First-principles data

The (510) surface of Mn3Pd7 in C2/m was studied in RPBE, where its carbon adsorption energy calculated with the RPBE functional equals 3.03 eV.
Mg7Ga in Pmmn was studied in r2SCAN, where its G equals 15 GPa and its tensile modulus equals 40 GPa.
Within r2SCAN, the LiCaBi(100) surface in Pnma is found to have a surface energy per unit area of 0.71 J/m2.
the Mg6Ni(-113) surface in P-1 (spin-paired calculation) was studied in r2SCAN, where its surface energy per unit area equals 0.85 J/m2.
Within r2SCAN, the (110) surface of MgGa2GeN4 in I-42m is found to have a surface energy per unit area of 1.99 J/m2.
LaMg2Ag4 in I4/mmm was studied in r2SCAN, where its volumetric mass density equals 7.05 g/cc, its ΔE vs. competing phases equals -15 meV per atom, its cohesive energy (E_coh) equals 2.96 eV/atom and its DOS(EF) equals 0.55 per eV per atom.
Within HSE06, NaCuHf2Se5 in Cmcm is found to have a computed min. direct gap of 1.30 eV and a computed band gap with SOC of 1.19 eV.
Within HSE06, silver tetrathioarsenate in Pmn21 is found to have a mean atomic volume of 23.1 Å³ per atom. Experiment gives it a volume of 22.33 Å³/atom (diffraction).
Within r2SCAN, the Ti2CO(0001) surface in R-3m is found to have a WF of 4.64 eV.
Ba3V2O7 in I4/mmm was studied in r2SCAN (remark: the magnetic order is undecided), where its largest atomic magnetic moment equals 0.83 Bohr magnetons, its net magnetization equals 0.14 T and its min(E_non-FM) − EFM equals 0.0 meV per magnetic atom.
ZrTiAs in I4/mmm was studied in r2SCAN, where its mean atomic volume equals 17.7 Å³ per atom.
LaCu4Zn8 in I4/mmm was studied in r2SCAN, where its formation enthalpy equals -0.20 eV/atom.
the Y2TlPb3(010) surface in Cmmm was studied in r2SCAN, where its WF equals 3.50 eV.
Within r2SCAN, the Mg8Cd15SnS24(010) surface in P1 is found to have a surface energy per unit area of 0.35 J/m2.
Within r2SCAN, interstitial Na in Gd3AlO6 in Cmc21 (remark: may include the filling of a band) is found to have a binding energy for single-Na insertion of -3.43 eV and an intercalation voltage for one added Na atom of -3.43 V.
Within r2SCAN, Mn3Al5 in I4/mmm is found to have an average energy of a set of vacancies of 0.95 eV.
the Hf6Zr3N(001) surface in Cmc21 was studied in r2SCAN+rVV10, where its surface energy per unit area equals 2.25 J/m2.
As_Se in Mg2HgSe3 in Cc was studied in the study of a defect (r2SCAN+rVV10, along one configuration coordinate), where its Huang-Rhys factor of the defect equals 14.9 and its acceptor-related photoluminescence bandwidth (room temperature) equals 0.35 eV.
Within r2SCAN, the Ru2Pt3(105) surface in I4/mmm is found to have a WF of 5.39 eV.
Sc3Rh4Cu in P4/mmm (elements: metals) was studied in r2SCAN, where its lowest formation energy of an AB + BA antisite defect pair equals -0.69 eV.
TaMnPt6 in P4/mmm was studied in r2SCAN, where its G equals 102 GPa and its tensile modulus equals 270 GPa.
Ba6Ga2O8(O2) in I4/m was studied in r2SCAN, where its mean atomic volume equals 17.9 Å³ per atom.
BaSrZrNbO6 in F-43m was studied in PBEsol, where its G equals 89 GPa and its tensile modulus equals 229 GPa.
SiAs4Se8 in P-1 was studied in r2SCAN+rVV10, where its G equals 8 GPa and its tensile modulus equals 21 GPa.
Within r2SCAN+rVV10, K2Ag2ZrSe4 in C222 is found to have a B0 of 27 GPa.
HfNbB2 in Amm2 was studied in r2SCAN+rVV10, where its Wulff shape elongation equals 1.05, its flatness of the minimum-surface-energy crystal shape equals 1.08, its fraction of the Wulff shape covered by the predominant {hkl} family equals 34 %, its weighted surface energy of the Wulff shape equals 3.279 J/m2, its energy of formation of a 5 nm nanocrystal equals -0.533 eV/atom and its sphericity of the Wulff shape equals 0.96.
Dy4Cu3Ga in R-3m was studied in r2SCAN, where its G equals 35 GPa and its tensile modulus equals 91 GPa.
Within r2SCANh, ZnIn2GeN4 in I-42m is found to have a computed energy band gap of 1.45 eV.
Within r2SCAN, Ac2CdTl in Fm-3m is found to have a largest atomic magnetic moment of 0.15 Bohr magnetons, a net magnetization of 0.07 T, an absolute value of the spin polarization at EF of 27 % and a min(E_non-FM) − EFM of 8 meV per magnetic atom.
Au7Hg in Fm-3m was studied in PBEsol, where its mean atomic volume equals 17.4 Å³ per atom.
AgZnGaTe3 in Cm was studied in the study of doping limits (r2SCAN+rVV10, against HSE06's band edges), where its EC − EF at the n-type doping limit equals 0.44 eV, its p-type pinning level E_pin − E_VBM equals -0.18 eV and its min(n-type doping limit below CBM, p-type doping limit above VBM) equals -0.18 eV.
The (100) surface of ScP5 in P21/m (against: InP) was studied in band alignment (HSE06, as a correction to r2SCAN+rVV10), where its conduction-band discontinuity ΔEC with respect to InP (HSE06 hybrid functional) equals -0.62 eV, its hole barrier height Φh from InP (HSE06) equals -0.10 eV and its HSE06 min(CBO, VBO) vs. InP equals -0.62 eV.